{"formula": "vysotskite (PdS)", "sg": "P42/m", "xc": "HSE06+D3", "theoretical minimum vertical gap between the valence and conduction bands [eV]": 1.14, "measured": "band gap = 1.6 eV"}
{"formula": "rock-salt RbI", "sg": "Fm-3m, #225", "xc": "PET-OMat (a learned potential that was trained on PBE), at its own relaxed structure and not DFT's", "cell volume per atom [Å³ per atom]": 52.5, "measured": "volume = 49.47 Å³/atom (diffraction)"}
{"formula": "FeOCl", "sg": "Pmmn", "case": "on the r2SCAN+U+rVV10 structure", "xc": "G0W0@HSE06", "theoretical Eg [eV]": 3.95, "measured": "band gap = 1.9 eV"}
{"formula": "Ti3O5(OH)2", "sg": "C2/m, #12", "xc": "HSEsol", "length of lattice vector a [Å]": 15.983, "b [Å]": 3.709, "lattice constant c [Å]": 9.307, "beta [°]": 99.56}
{"formula": "CdI2-type MgI2", "sg": "P-3m1", "xc": "HSE06+D3", "formation energy from the elements [eV per atom]": -1.22, "measured": "formation enthalpy = -364 kJ/mol (trigonal)"}
{"formula": "Cs5P5Se12", "sg": "P-4, #81", "case": "lattice parameters and atomic positions from r2SCAN+rVV10", "xc": "mBJ", "theoretical minimum vertical gap between the valence and conduction bands [eV]": 2.16, "measured": "optical gap = 2.17 eV (approximate absorption edge)"}
{"formula": "rhombohedral Bi2Te3", "sg": "R-3m", "xc": "HSE06, corrected for spin-orbit coupling", "theoretical Eg [eV]": 0.09, "measured": "band gap = 0.13 eV (tetradymite-type, 300 K)"}
{"formula": "AgAsSe2", "sg": "R-3m, #166", "xc": "optB88-vdW", "formation energy from the elements [eV per atom]": -0.08, "measured": "AgAsSe2 (phase not stated): formation enthalpy = -54.4 kJ/mol, or -0.141 eV/atom (298 K, EMF)"}
{"formula": "Ru2VSi", "sg": "Fm-3m, #225", "xc": "vdW-DF3-opt2", "cell volume per atom [Å³ per atom]": 12.8}
{"formula": "C54-TiSi2", "xc": "optB88-vdW", "shear modulus (isotropic average) [GPa]": 106, "E (polycrystalline average) [GPa]": 251, "orientation-averaged Poisson's ratio": 0.188, "elastic stiffness c11 [GPa]": 286, "elastic stiffness c12 [GPa]": 25.8, "elastic stiffness c13 [GPa]": 85.1, "measured": "shear modulus = 116.9 GPa (single crystal, Hill average of Nakamura's measured elastic constants), Young's modulus = 258.9 GPa (293 K), Poisson's ratio = 0.24"}
{"formula": "β-NaBH4", "sg": "P42/nmc, #137", "xc": "r²SCAN", "formation energy from the elements [eV per atom]": -0.38, "measured": "NaBH4 (Fm-3m): formation enthalpy = -0.3258 eV/atom (298 K)"}
{"formula": "hcp Tm", "xc": "rVV10", "elastic stiffness c33 [GPa]": 94.6, "elastic stiffness c44 [GPa]": 29.8, "elastic stiffness c66 [GPa]": 30.2, "measured": "C33 = 81.5 GPa (ultrasonic velocities at room temperature), C44 = 28.2 GPa (ultrasonic velocities at room temperature)"}